According to PBE+D3(BJ)+SOC, a Zn_{In} center in luzonite-type In0.25Ga0.75N (1 in 4) has a calculated widest gap near the Fermi level of 1.002 eV and a calculated gap between filled and empty levels of 0.000 eV. In the lab, In0.25Ga0.75N (alloy, P63mc) shows a band gap of 2.55 eV (film, 105 nm, 295 K, optical transmission).
At the PBEsol level, δ-hafnium mononitride (001) (11.2 Å film) shows a surface energy of 1.72 J/m².
At the PBE level, a Nb_{Ge} (q = 0) center in A15 niobium-germanium (32-atom cell) shows a mean outward shift of the defect site's first shell of neighbours of 0.029 Å and a largest shift of a host atom of 0.035 Å.
According to PBE, rhombohedral LaNaOSe (11-20) [#160] (8.0 Å film) has an electron affinity of 2.29 eV.
At the PBEsol+D3(BJ)-ATM level, cubic gallium(III) nitride shows a volume of 11.2 Å³ per atom. When GaN (P63mc) is measured, the volume is 11.52 Å³/atom (diffraction).
According to r²SCAN, Ni2GeSi [Pmc21] has a volume of 12.6 Å³ per atom.
According to PBE, rhombohedral CuPdSi4 [#166] has a calculated band gap of 0.00 eV.
According to r²SCAN, a neutral Y vacancy in C14 Mg2Y [P63/mmc] (36-atom cell, Y-rich) has a defect formation energy of 1.96 eV.